Crystal, Space group, Case, Method, Atomic volume [Å³/atom], expt.
ordered RbAu3PI0.5Br0.5, P3m1, "(2,2) superlattice", SevenNet-l3i5 (machine-learned potential), 33.2, -
zinc-blende GaAs, F-43m, -, PET-MAD-S 1.6 (machine-learned potential), 22.8, volume 22.59 Å³/atom (diffraction)
ordered ZnS0.5Te0.25Se0.25, P-4m2, "(1,1) superlattice", PET-OMat-S (machine-learned potential), 23.2, -
ordered Si0.5Ge0.5O2, F-43m, "(1,1) superlattice", rigid-ion Morse (force field), 18.9, -